Crystal & Symmetry & System & Theory & Remark & Result & experiment \\
\hline
BaBi$_{2}$O$_{6}$ & No. 162 & (10$\bar{1}$1) facet, film thickness 7.4 Å & hybrid DFT (HSE06) & - & theoretical E$_{g}$ 2.87 eV & bulk BaBi2O6 (P-31m): band gap 2.6 eV (powder, 295 K, diffuse reflectance) \\
Y$_{4}$Al$_{2}$O & - & (100) film, film thickness ~11 Å, plane indexed on the ordered lattice, In replacing the outermost Y atoms & HSE12s & doubtful: this k-mesh is coarse for a metal & work function φ 3.43 eV & - \\
NiO & No. 166 & Mn replacing Ni ($\mathrm{Mn_{Ni}}$), 1 out of 14 & DFT (r2SCAN) & - & net spin magnetization integrated over the cell 3 μ_B; maximum local spin moment 4.229 μ_B & - \\
TiRh4Zn2Ge & P4/mmm & - & DFT (r2SCAN) & - & length of lattice vector a 4.214 Å; cell length c 6.126 Å & - \\